Simulation summary

GGA-PBE predicts that CuCo2As in Pnma, No. 62 has a net magnetic moment of 0.00 μB/atom.
r2SCAN+D3(BJ) gives HfPtSe4 in C2/m (-1.6% biaxial strain in the (100) plane) a lattice constant a of 13.56 Å, a lattice constant b of 3.661 Å, a lattice constant c of 6.102 Å, a density of 8.224 g/cm³, a mean distance to the nearest neighbour of 2.557 Å and a shortest distance from Pt to its first shell of neighbours of 2.532 Å.
GGA-PBE gives CuY in Pm-3m, No. 221 a density of states within about 0.2 eV of the Fermi level of 0.601 states/eV per atom, a mean Fermi velocity of 5.690 10⁵ m/s, a Drude plasma energy (mean over directions) of 5.064 eV and a resistivity times mean free path, ρλ (mean over directions) of 11.57 10⁻¹⁶ Ω m².
r2SCAN+D3(BJ)-ATM gives wurtzite ZnO in P6_3mc, No. 186 (ε_[1-100] = +2%, uniaxial) a volume of 11.8 Å³/atom. Experiment gives unstrained ZnO (P63mc) a volume of 11.90 Å³/atom (293 K, diffraction).
r²SCAN gives B2 NiGa in Pm-3m a bulk modulus of 175 GPa.
HSE06@PBE gives matlockite-type BaHBr (constrained to the BaFBr lattice) a calculated smallest direct gap of 4.255 eV.
r2SCAN+rVV10 predicts that SnPdCuAg in Pm, No. 6 has a calculated band gap of 0.00 eV.
vdW-DF-cx gives FeB3N4 in P-6m2, No. 187 a density of states within about 0.2 eV of the Fermi level of 0.165 states/eV per atom.
GGA-PBE predicts that SnGeSiN4 in Pm, No. 6 ((100)-plane biaxial strain: -2.4%) has a mean electron effective mass of 0.32 m_e.
CHGNet 0.3.0+D3(BJ) (machine-learned potential) predicts that SnHfO4 in Cmmm, No. 65 ((001)-plane biaxial strain: +0.8%) (remark: without LO-TO splitting) has a highest zone-center phonon frequency of 669 cm-1.
GGA-PBEsol gives cooperite (PtS) a bulk modulus of 149 GPa.
GGA-PBEsol gives Co3RuGeSi3 in R3, No. 146 ((0001)-plane biaxial strain: +1.5%) a density of states within about 0.2 eV of the Fermi level of 0.640 states/eV per atom, a spin polarisation near the Fermi level of -44.89 %, a largest spin moment on one atom of 0.262 μB, an energy relative to the unstrained cell of 5.910 meV/atom and a mean in-plane stress, positive in tension of 5.193 GPa.
GGA-PBEsol predicts that NiSe in Fm-3m, No. 225 has a density of states within about 0.2 eV of the Fermi level of 0.721 states/eV per atom and a mean Fermi velocity of 7.077 10⁵ m/s.
GGA-PBEsol gives CdNi2O4 in Fd-3m (no spin) a volume of 10.7 Å³/atom.
MACE-MPA-0 (machine-learned potential) predicts that RhSr4SbO8 in C2/m, No. 12 (remark: without LO-TO splitting) has a highest zone-center phonon frequency of 669 cm-1.
PET-OMat-S (machine-learned potential) gives NbVN2 in P6_3/mmc, No. 194 a volume of 9.9 Å³/atom.
GGA-PBEsol predicts that HfTi2VS8 in P2/m has a mean distance from the S site to its 3 nearest neighbours of 2.409 Å.
r2SCAN+rVV10 gives eta-AuSn4 in Ccce (+1.6% biaxial strain in the (010) plane) a density of states within about 0.2 eV of the Fermi level of 0.421 states/eV per atom.
rigid-ion Morse (force field) gives ordered Ge0.25Si0.75O2 in C2, No. 5 (ε_[010] = +0.8%, uniaxial) a volume of 14.7 Å³/atom.
GGA-PBEsol gives ilmenite FeTiO3 in R-3, No. 148 (+2.25% [1-100]/[0001] shear strain) a net magnetic moment of 0.80 μB/atom.
GGA-PBE predicts that Ag4CuInSn2 in Pm (-1% biaxial strain in the (010) plane) has a volume of 20.0 Å³/atom.
GGA-PBE predicts that CoFe2Mn in Pmmm, No. 47 (-2.25% [100] uniaxial strain, lateral dimensions fixed) has a calculated band gap of 0.00 eV.
PET-MAD-S 1.6 (machine-learned potential) predicts that TaZr2NbSi4 in Pmmm has a formation energy of -0.36 eV/atom.
GGA-PBE gives Co11Ru in Pmm2, No. 25 ((001)-plane biaxial strain: -2%) a volume of 10.9 Å³/atom.